[GGA-PBEsol] monoclinic HfRu2NbO8 (P2/m): mean distance between the niobium site and the 6 closest atoms = 2.007 Å
[PBE+D3(BJ)] Td-WSe2: volume = 20 Å3/atom; vs expt.: WSe2 (P63/mmc): volume = 20.26 Å³/atom (diffraction)
[PET-OMAD-S (machine-learned potential)] tetragonal In2GaPSb2 (I-4m2), uniaxial strain ∥ [001]: -2%: lowest Γ-point phonon frequency excluding acoustic modes (imaginary reported as negative) = 45.09 1/cm
[PET-MAD-S 1.6 (machine-learned potential)] ScCd3Ag4 (Im-3m): volume = 19 Å3/atom
[MACE-MPA-0 (machine-learned potential)] hexagonal AuAg3In2 (P-6m2) (remark: without LO-TO splitting): highest-frequency Γ mode without LO–TO splitting = 144 1/cm
[LDA] A15 Ta3Au, biaxial ε∥ = -0.75%, (001) plane: mean density of states in a window of roughly ±0.2 eV centred on EF = 1.327 states/eV per atom, energy relative to the unstrained structure = 3.026 meV per atom, average in-plane normal stress (+ tensile, − compressive) = -4.049 GPa
[r²SCAN] monoclinic TiTaWSi6 (P2): cell parameter a = 4.704 Å, b = 6.496 Å, lattice constant c = 4.715 Å, density = 7.716 g/cm3, mean nearest-neighbor separation = 2.530 Å, conventional unit cell angle β = 119.8 deg
[PBE+D3(BJ)] trigonal Al2SeS (P-3m1), P3m1 site ordering, fraction of unlike pairs = 0%: density = 2.984 g/cm3, mean nearest-neighbor separation = 2.382 Å
[GGA-PBE] NbGe (Fm-3m): elastic stiffness coefficient c44 = 22.31 GPa, Poisson's ratio (Hill) = 0.334, longitudinal wave speed cL in a polycrystal = 5.294 km/s, S-wave velocity of the polycrystalline material = 2.641 km/s, Debye temperature from elastic constants = 334.4 K
[PW91] Ge2InSbTe5 (Cm) (remark: doubtful: the gap is so narrow that the bands may be inverted): harmonic average of the effective mass of holes over crystal directions = 0.485 m0
[PET-OMat-S (machine-learned potential)] triclinic SnGe2Te2Se (P1): heat of formation = -0.2 eV per atom
[rSCAN] cubic Sr2NiWO6 (Fm-3m): calculated energy gap = 2.4 eV; vs expt.: Sr2NiWO6 (I4/m): band gap = 3.3 eV (powder, UV-vis diffuse reflectance)